Computed values

| compound | symmetry | case | theory | result | experiment |
|---|---|---|---|---|---|
| VTaO5 | Pmn21 | +1.6% biaxial strain in (010), no Poisson relaxation | PET-OMAD-S+D3(BJ) (machine-learned potential) | lowest optical phonon at the zone centre (negative if imaginary) 29.37 cm⁻¹ | - |
| PbTiCa2O6 | P4/mmm | - | SevenNet-0 (machine-learned potential) | lowest optical phonon at the zone centre (negative if imaginary) -227.4 cm⁻¹ | - |
| BaS | P63/mmc | +2.4% uniaxial strain along [1-100] | PET-OMat-S (machine-learned potential) | lowest optical phonon at the zone centre (negative if imaginary) 40.18 cm⁻¹ | - |
| WGeSi | I4mm | +1.5% biaxial strain in the (001) plane | SevenNet-l3i5 (machine-learned potential) | lowest optical phonon at the zone centre (negative if imaginary) 144.5 cm⁻¹ | - |
| ZrBi2PbO6 | Pmm2 | - | SevenNet-0 (machine-learned potential) | lowest optical phonon at the zone centre (negative if imaginary) -213.9 cm⁻¹ | - |
| TiZrPb2O6 | Pmm2 | initial structure: Pm | DFT (PBE) | lowest optical phonon at the zone centre (negative if imaginary) 45.21 cm⁻¹; mean electronic relative permittivity 6.145; long-wavelength refractive index (mean over directions) 2.479 | PbZr0.5Ti0.5O3 (alloy, P4mm): refractive index 2.54 (film, ellipsometry at 633 nm); PbZr0.5Ti0.5O3 (perovskite, P4mm): electronic permittivity 5.64 (film, spectroscopic ellipsometry) |
| ZnHg2Te3 | C2 | - | DFT (PBE) | lowest optical phonon at the zone centre (negative if imaginary) 23.14 cm⁻¹ | - |
| alpha′-Ag3In | Pm-3m | +0.5% biaxial strain in the (110) plane | SevenNet-l3i5 (machine-learned potential) | lowest optical phonon at the zone centre (negative if imaginary) 68.90 cm⁻¹ | - |
| Ga2TeSe | R3m | under biaxial strain of -1.2% in the (0001) plane | r2SCAN+D3(BJ) | lowest optical phonon at the zone centre (negative if imaginary) 52.38 cm⁻¹ | - |
| Pd2CaP2 | I4/mmm | - | PET-OMat-S (machine-learned potential) | lowest optical phonon at the zone centre (negative if imaginary) 60.44 cm⁻¹ | - |
| Zr2LaNaO6 | Cm | - | DFT (PBE) | lowest optical phonon at the zone centre (negative if imaginary) -60.13 cm⁻¹ | - |
| In2SeS | R3m | +1.12% shear deformation between [1-100] and [0001] | DFT-LDA | lowest optical phonon at the zone centre (negative if imaginary) 42.50 cm⁻¹ | - |
| 4H-SiC | P63mc | -2.4% uniaxial strain along [0001], other dimensions held | GFN1-xTB (tight binding) | lowest optical phonon at the zone centre (negative if imaginary) 165.4 cm⁻¹ | - |
| ZnCdTe2 | P3m1 | - | DFT (PBE) | lowest optical phonon at the zone centre (negative if imaginary) 31.55 cm⁻¹ | - |
| Al3InP2As2 | Pmm2 | in the GaAl3P2As2 lattice | DFT (PBE) | lowest optical phonon at the zone centre (negative if imaginary) 58.86 cm⁻¹; mean electronic relative permittivity 9.310; long-wavelength refractive index (mean over directions) 3.051 | - |
| hexagonal CdTe | - | +1% biaxial strain in (0001), no Poisson relaxation | SevenNet-0 (machine-learned potential) | lowest optical phonon at the zone centre (negative if imaginary) 31.15 cm⁻¹ | - |
| RhIr | P4/mmm | under biaxial strain of -1.5% in the (001) plane | DFT (PBE) | lowest optical phonon at the zone centre (negative if imaginary) 163.0 cm⁻¹ | - |
| PtSiCSn | P3m1 | - | MACE-MPA-0 (machine-learned potential) | lowest optical phonon at the zone centre (negative if imaginary) 21.04 cm⁻¹ | - |
| MoTe2 | - | two-dimensional (2D) nanosheet, +1.2% uniaxial strain along the shortest lattice vector | Stillinger-Weber (force field) | lowest optical phonon at the zone centre (negative if imaginary) 116.8 cm⁻¹ | - |
| PbBaPBr | Pmm2 | - | DFT (PBEsol) | lowest optical phonon at the zone centre (negative if imaginary) -35.65 cm⁻¹ | - |
| ZnCdS2 | P-4m2 | - | PET-OMAD-S (machine-learned potential) | lowest optical phonon at the zone centre (negative if imaginary) 69.82 cm⁻¹ | - |
| AgHf3 | Pm-3m | - | DFT (PBE) | lowest optical phonon at the zone centre (negative if imaginary) 85.48 cm⁻¹ | - |
| ScYN2 | I41/amd | - | r2SCAN meta-GGA | lowest optical phonon at the zone centre (negative if imaginary) 71.72 cm⁻¹ | - |
| SiGe | R3m | +1% biaxial strain in the (0001) plane | Tersoff (force field) | lowest optical phonon at the zone centre (negative if imaginary) 170.1 cm⁻¹ | - |
| spinel TiS2 | - | under biaxial strain of +2.25% in the (001) plane | DFT (PBE) | lowest optical phonon at the zone centre (negative if imaginary) -108.6 cm⁻¹ | - |
| HgZnSTe | Pmm2 | +1.5% shear deformation between [100] and [001] | DFT (PBEsol) | lowest optical phonon at the zone centre (negative if imaginary) 32.23 cm⁻¹ | - |
| In3AlAs4 | P-43m | in the AlGa3As4 lattice | DFT-LDA | lowest optical phonon at the zone centre (negative if imaginary) -32.14 cm⁻¹ | - |
| Li2CuSb | Fm-3m | - | PBE+D4 | lowest optical phonon at the zone centre (negative if imaginary) 60.93 cm⁻¹ | - |
| TiSiO4 | I41md | - | SevenNet-0+D3(BJ) (machine-learned potential) | lowest optical phonon at the zone centre (negative if imaginary) 153.8 cm⁻¹ | - |
| WB4 | Immm | - | DFT (PBEsol) | lowest optical phonon at the zone centre (negative if imaginary) 312.3 cm⁻¹ | - |
| Bi2O2Se | I4/mmm | -2.4% uniaxial strain along [001] | PBE+D3(BJ) | lowest optical phonon at the zone centre (negative if imaginary) 56.35 cm⁻¹ | - |
| ZrTe2 | - | two-dimensional (2D) nanosheet | r2SCAN meta-GGA | lowest optical phonon at the zone centre (negative if imaginary) 100.9 cm⁻¹ | - |